DFT results

Mg-Sc-Cu compound MgScCu₂ (Fm3̄m, #225) by r2SCAN → lattice constant a 6.351 Å, density 5.090 g/cm³, mean distance to the nearest neighbour 2.750 Å
Mn-Co-Pd compound MnCo₂Pd (P4mm, #99) by r2SCAN → lattice constant a 2.792 Å, lattice constant c 6.580 Å, density 9.037 g/cm³, mean distance to the nearest neighbour 2.488 Å, shortest distance from Co to its first shell of neighbours 2.364 Å, longest distance from Co to its first shell of neighbours 2.957 Å
ZrTiSe2Te2 (P3m1), -0.5% uniaxial strain along [11-20] by r2SCAN+D3(BJ) → lattice constant a 3.772 Å, lattice constant c 12.90 Å, density 5.785 g/cm³, mean distance to the nearest neighbour 2.686 Å, shortest distance from Te to its first shell of neighbours 2.803 Å, longest distance from Te to its first shell of neighbours 2.894 Å
ordered Sc₀.₅In₀.₂₅Al₀.₂₅N (P3m1, #156) by r2SCAN → lattice constant a 3.452 Å, lattice constant c 10.62 Å, density 4.358 g/cm³, mean distance to the nearest neighbour 2.027 Å, shortest distance from In to its first shell of neighbours 2.121 Å, longest distance from In to its first shell of neighbours 2.203 Å
Y-Ru-Cu compound YRuCu (Imma, #74), +2% biaxial strain parallel to (001) by r2SCAN → lattice constant a 5.184 Å, lattice constant b 5.254 Å, lattice constant c 7.588 Å, density 8.148 g/cm³, mean distance to the nearest neighbour 2.761 Å, shortest distance from Ru to its first shell of neighbours 2.627 Å
RbAlPH (P6₃mc, #186), +3% biaxial strain parallel to (0001) by HSE06 → lattice constant a 4.088 Å, lattice constant c 12.54 Å, density 2.642 g/cm³, mean distance to the nearest neighbour 2.126 Å, shortest distance from Al to its first shell of neighbours 1.656 Å, longest distance from Al to its first shell of neighbours 1.656 Å
sodium scandium indium chloride (NaScIn₂Cl₆) (R3, #146) by r2SCAN → lattice constant a 7.336 Å, lattice constant c 17.64 Å, density 3.092 g/cm³, mean distance to the nearest neighbour 2.656 Å
Ti3Au2Pb (P4/mmm) by r2SCAN → lattice constant a 3.117 Å, lattice constant c 11.51 Å, density 11.05 g/cm³, mean distance to the nearest neighbour 2.878 Å, mean distance from Pb to its 12 nearest neighbours 3.117 Å
ordered Mg₀.₂₅Cd₀.₅Hg₀.₂₅Se (I4̄2m, #121) by HSE06 → lattice constant a 6.096 Å, lattice constant c 12.23 Å, density 5.593 g/cm³, mean distance to the nearest neighbour 2.612 Å, shortest distance from Cd to its first shell of neighbours 2.657 Å, longest distance from Cd to its first shell of neighbours 2.657 Å
AlIn2Se2S2 (C2/m) by r2SCAN → lattice constant a 12.27 Å, lattice constant b 3.747 Å, lattice constant c 6.845 Å, density 5.130 g/cm³, mean distance to the nearest neighbour 2.595 Å, β of the conventional cell 100.1 °
Heusler MgNi₂In (Fm3̄m, #225) by r2SCAN → lattice constant a 6.118 Å, density 7.441 g/cm³, mean distance to the nearest neighbour 2.649 Å [experiment: a = 6.167 Å (Cu2MnAl type)]
Sc2CuAl (Amm2) by r2SCAN → lattice constant a 4.256 Å, lattice constant b 3.359 Å, lattice constant c 10.62 Å, density 3.946 g/cm³, mean distance to the nearest neighbour 2.719 Å
InHOSe (P2₁/m, #11) by r2SCAN → lattice constant a 6.059 Å, lattice constant b 3.798 Å, lattice constant c 6.385 Å, density 5.093 g/cm³, mean distance to the nearest neighbour 1.645 Å, β of the conventional cell 110.7 °
ThCr2Si2-type LaNi₂As₂, -1.5% biaxial strain parallel to (001) by r2SCAN → lattice constant a 4.052 Å, lattice constant c 10.55 Å, density 7.786 g/cm³, mean distance to the nearest neighbour 2.519 Å, shortest distance from Ni to its first shell of neighbours 2.345 Å, longest distance from Ni to its first shell of neighbours 2.345 Å [experiment: unstrained LaNi2As2 (tetragonal ThCr2Si2-type, I4/mmm): c = 9.93 Å (diffraction)]
Mo-Ru-Ag-Al compound Mo₂Ru₄AgAl (R3̄m, #166), -1.2% strain applied along the [0001] axis by r2SCAN → lattice constant a 4.351 Å, lattice constant c 21.05 Å, density 10.55 g/cm³, mean distance to the nearest neighbour 2.566 Å, shortest distance from Mo to its first shell of neighbours 2.582 Å, longest distance from Mo to its first shell of neighbours 3.091 Å
yttrium selenide fluoride (Pnma, #62) by PBEsol → lattice constant a 11.39 Å, lattice constant b 4.052 Å, lattice constant c 5.560 Å, density 4.836 g/cm³, mean distance to the nearest neighbour 2.439 Å [experiment: a = 9.912, b = 4.08, c = 6.314 Å (diffraction, on the paper's own axes)]
NaMgAsO₄ (I4̄, #82) by r2SCAN → lattice constant a 5.240 Å, lattice constant c 7.698 Å, density 2.926 g/cm³, mean distance to the nearest neighbour 1.825 Å
titanium tin sulfide (TiSnS₄) (P3̄m1, #164), +1.5% biaxial strain parallel to (0001) by r2SCAN+D3(BJ) → lattice constant a 3.597 Å, lattice constant c 11.52 Å, density 3.792 g/cm³, mean distance to the nearest neighbour 2.508 Å, shortest distance from S to its first shell of neighbours 2.464 Å, longest distance from S to its first shell of neighbours 2.552 Å
Tl2S (P-3m1) by r2SCAN → lattice constant a 4.179 Å, lattice constant c 6.307 Å, density 7.673 g/cm³, mean distance to the nearest neighbour 2.930 Å, mean distance from Tl to its 3 nearest neighbours 2.930 Å [experiment: a = 4.05, c = 6.063 Å (diffraction); Tl2S (carlinite, R-3): density 8.39 g/cm³ (single crystal)]
KHTe (P1, #1) by PBEsol → lattice constant a 5.590 Å, lattice constant b 5.611 Å, lattice constant c 6.099 Å, density 3.317 g/cm³, mean distance to the nearest neighbour 2.192 Å, mean distance from Te to its nearest neighbour 2.874 Å
ordered Cd₀.₂Zn₀.₈Se₀.₄Te₀.₆ (R3m, #160) by HSE06 → lattice constant a 4.285 Å, lattice constant c 52.46 Å, density 5.461 g/cm³, mean distance to the nearest neighbour 2.565 Å
ordered Mg₁.₅Zn₀.₅SnO₃ (Pm, #6) by rVV10 → lattice constant a 3.770 Å, lattice constant b 4.204 Å, lattice constant c 10.08 Å, density 4.902 g/cm³, mean distance to the nearest neighbour 2.083 Å, β of the conventional cell 90.18 °
gallium aluminum antimonide (GaAl₂Sb₃) (I4̄m2, #119), external pressure of 0.5 GPa by r2SCAN → lattice constant a 4.353 Å, lattice constant c 18.41 Å, density 4.654 g/cm³, mean distance to the nearest neighbour 2.661 Å, shortest distance from Sb to its first shell of neighbours 2.657 Å, longest distance from Sb to its first shell of neighbours 2.668 Å
CaGa₂SiN₄ (I4̄2m, #121), external pressure of 3 GPa by r2SCAN → lattice constant a 4.918 Å, lattice constant c 7.570 Å, density 4.783 g/cm³, mean distance to the nearest neighbour 1.865 Å, shortest distance from Ga to its first shell of neighbours 1.979 Å, longest distance from Ga to its first shell of neighbours 1.979 Å
KNa₂POS₃ (Cm, #8), +3% biaxial strain parallel to (001) by r2SCAN → lattice constant a 7.981 Å, lattice constant b 9.843 Å, lattice constant c 5.676 Å, density 2.160 g/cm³, mean distance to the nearest neighbour 2.129 Å, shortest distance from O to its first shell of neighbours 1.532 Å
BaPd2Sn2 (C2/m), +0.8% uniaxial strain along [100] by r2SCAN → lattice constant a 11.69 Å, lattice constant b 4.734 Å, lattice constant c 4.930 Å, density 7.675 g/cm³, mean distance to the nearest neighbour 2.815 Å, shortest distance from Pd to its first shell of neighbours 2.678 Å
cesium silver chloride (Cs₅AgCl₄) (I4/mmm, #139), -0.8% strain applied along the [001] axis by HSE06 → lattice constant a 5.077 Å, lattice constant c 35.60 Å, density 3.309 g/cm³, mean distance to the nearest neighbour 3.492 Å, shortest distance from Ag to its first shell of neighbours 3.590 Å, longest distance from Ag to its first shell of neighbours 3.736 Å
ordered InAs₀.₄Sb₀.₆ (R3m, #160), +0.75% biaxial strain parallel to (112̄0) by r2SCAN → lattice constant a 4.534 Å, lattice constant c 55.66 Å, density 5.513 g/cm³, mean distance to the nearest neighbour 2.739 Å, shortest distance from In to its first shell of neighbours 2.657 Å, longest distance from In to its first shell of neighbours 2.857 Å
Cs₂Cd₂SPo₂ (C2/m, #12), +1% strain applied along the [001] axis by HSE06 → lattice constant a 15.05 Å, lattice constant b 4.773 Å, lattice constant c 9.298 Å, density 5.519 g/cm³, mean distance to the nearest neighbour 2.906 Å, shortest distance from Cs to its first shell of neighbours 3.449 Å
Ni-Cu-Al compound NiCuAl (Cmcm, #63), -1.2% biaxial strain parallel to (010) by r2SCAN → lattice constant a 3.029 Å, lattice constant b 11.95 Å, lattice constant c 3.814 Å, density 7.180 g/cm³, mean distance to the nearest neighbour 2.438 Å, shortest distance from Ni to its first shell of neighbours 2.438 Å
ordered Rb₀.₅K₀.₅IO₃ (Pm, #6) by PBEsol → lattice constant a 4.423 Å, lattice constant b 6.251 Å, lattice constant c 6.345 Å, density 4.490 g/cm³, mean distance to the nearest neighbour 2.064 Å, β of the conventional cell 90.46 °
Au4Si (I-42m), -1.5% uniaxial strain along [110] by r2SCAN → lattice constant a 5.694 Å, lattice constant c 5.551 Å, density 15.06 g/cm³, mean distance to the nearest neighbour 2.494 Å, shortest distance from Si to its first shell of neighbours 2.493 Å, longest distance from Si to its first shell of neighbours 2.567 Å